Computed values

Formula	Symmetry	System	Functional	Remark	Result	expt.
HfTiW2Mo2	Imm2	+2% biaxial strain in the (001) plane	AM05	-	density of states within about 0.2 eV of the Fermi energy 0.501 states/eV per atom	-
NbWSe₄	P-6m2	-	rev-vdW-DF2	-	formation energy per atom -0.73 eV atom⁻¹	-
beta-titanium	-	-	DFT-PBEsol	-	density of states within about 0.2 eV of the Fermi energy 2.143 states/eV per atom; ⟨v_F⟩ 3.125 10⁵ m/s	-
HfZrTi₂Se₈	C222	-2.25% biaxial strain in the (010) plane	GFN1-xTB (tight binding)	-	average volume per atom 24.4 Å³ per atom	-
Al₄As₃Sb	Cm	-	DFT (LDA)	-	formation energy per atom -0.40 eV atom⁻¹	-
L10 NiPd	P4/mmm	P4/mmm order with 67% unlike pairs	DFT-PBEsol	-	density of states within about 0.4 eV of the Fermi energy 1.517 states/eV per atom; spin polarization near E_F -55.16 %; highest spin moment of any atom 0.734 μB; relative energy taking the P4/mmm atomic ordering with 22% unlike-species pairs as zero 4.589 meV/atom	-
ZrTiO4	P21/m	-	DFT (LDA)	-	formation energy per atom -3.57 eV atom⁻¹	ZrTiO4 (Pbcn): formation enthalpy = -2024.1 kJ/mol (298 K)
TiFeCoPt	P4mm	+2% uniaxial strain along [110]	DFT-PBE	-	magnetic moment per atom 0.85 μB per atom	-
L21 MoCo₂Ge	-	-	PET-OMat-S (machine-learned potential)	-	lowest zone-center optical phonon frequency (negative if imaginary) 102.9 1/cm	-
Sr₂H₂ClBr	P4mm	-	DFT-PBEsol	without LO-TO splitting	ω_max(Γ) 933 1/cm	-
Li₂NbO₂	C2/m	-	DFT-PBEsol	-	density of states within about 0.4 eV of the Fermi energy 0.195 states/eV per atom	-
TaNbO₅	Pmm2	-1% biaxial strain in the (100) plane	DFT-PBE	-	a 3.885 Å; unit-cell parameter b 12.94 Å; unit-cell edge length c 3.912 Å; theoretical density 5.978 g cm⁻³; average nearest-neighbor distance ⟨d_NN⟩ 1.892 Å; smallest first-neighbour distance of niobium 1.797 Å	-
SrPbTi₂O₆	Pmm2	-	DFT-PBE	-	average volume per atom 13.9 Å³ per atom	-
WMoS4	Pm	+1% biaxial strain in the (001) plane	GFN1-xTB (tight binding)	-	calculated minimum direct band gap 1.630 eV	unstrained Mo0.5W0.5S2 (alloy, P63/mmc): smallest direct gap = 1.86 eV (300 K, A exciton transition energy, exciton binding not added)
MnCoNi₂	Pmmm	-	MEAM (force field)	-	bulk modulus B_0 182 GPa	-
PbCd₃S₄	R3m	-	PET-MAD-S 1.6 (machine-learned potential)	without LO-TO splitting	ω_max(Γ) 298 1/cm	-
TlGaSSe	P4/mmm	-	DFT-r2SCAN	-	density of states within about 0.2 eV of the Fermi energy 0.418 states/eV per atom; ⟨v_F⟩ 8.729 10⁵ m/s	-
skutterudite cobalt triantimonide	-	-	SevenNet-0 (machine-learned potential)	-	average volume per atom 23.8 Å³ per atom	volume = 23.05 Å³/atom (diffraction)
beta-diniobium nitride	-	-	revTPSS	doubtful: the k-mesh, or the interpolation on it, may be too coarse	density of states within about 0.2 eV of the Fermi energy 0.377 states/eV per atom	-
Ni₃Fe	Fm-3m	-	BLYP	-	⟨v_F⟩ 2.527 10⁵ m/s; highest spin moment of any atom 2.807 μB	Ni3Fe (Cu3Au type, Pm-3m): ordered moment = 2.99 μB (for Fe, ordered state)
alpha-cristobalite SiO2	P41212	-	MACE-MPA-0 (machine-learned potential)	-	average volume per atom 15.5 Å³ per atom	volume = 14.11 Å³/atom (10 K, diffraction)
FeBr3	R-3	-2.4% biaxial strain in the (0001) plane	rVV10	-	ε_⊥ (normal to the (0001) plane) 1.308 %	-
La₄Ga₂N₅	C2/m	-	DFT-PBE	-	formation energy per atom -0.91 eV atom⁻¹	-
CoNi₂Si₆	P-3m1	+0.75% biaxial strain in the (0001) plane	DFT-PBE	-	ε_⊥ (normal to the (0001) plane) -0.351 %	-